DFT results

| Crystal | Symmetry | Case | measured | Theory | Remark | Result |
|---|---|---|---|---|---|---|
| NaPO3 | P-1 | ion: H, by: interstitial, directions: 3 | - | a search for hops corrected in HSE06 (with a learned potential, which alone relaxed some or all structures) | here with no correction for the supercell's size | HSE06-calculated migration energy Em for 3D diffusion of H_i 0.581 eV |
| CeSbSe | P4/nmm | - | - | r2SCAN+rVV10 | - | density ρ 6.99 g/cm³; energy above the lowest-energy combination of other phases -112 meV/atom; crystal binding energy relative to isolated atoms 4.94 eV atom⁻¹; electronic density of states at the Fermi level N(EF) 0.30 per eV per atom |
| ullmannite-type IrSbSe | - | - | - | r2SCAN+rVV10 | - | cell volume per atom 19.9 Å3/atom |
| Ta2Ir3B5 | Imm2 | (101) surface | - | r2SCAN meta-GGA | - | energy of oxygen adsorption with the regularized-restored SCAN (r²SCAN) functional -0.94 eV; energy of carbon adsorption with the regularized-restored SCAN (r²SCAN) functional 1.88 eV; r2SCAN-calculated ΔΔE_ads(C − O) 2.822 eV |
| Sc2TiPt3 | P4/mmm | - | - | DFT (PBEsol) | - | density ρ 11.94 g/cm³; energy above the lowest-energy combination of other phases 62 meV/atom; electronic density of states at the Fermi level N(EF) 0.81 per eV per atom |
| B2O3-II | - | - | bulk modulus 169.9 GPa (XRD equation of state) | r2SCAN meta-GGA | - | incompressibility 174 GPa |
| NaGaP | C2/m | - | - | r2SCAN+rVV10 | - | density ρ 3.14 g/cm³; energy above the lowest-energy combination of other phases 99 meV/atom; crystal binding energy relative to isolated atoms 2.96 eV atom⁻¹ |
| Gd15Bi16ScO48 | R3 | - | - | r2SCAN meta-GGA | - | rigidity modulus 36 GPa; Young's modulus E 94 GPa |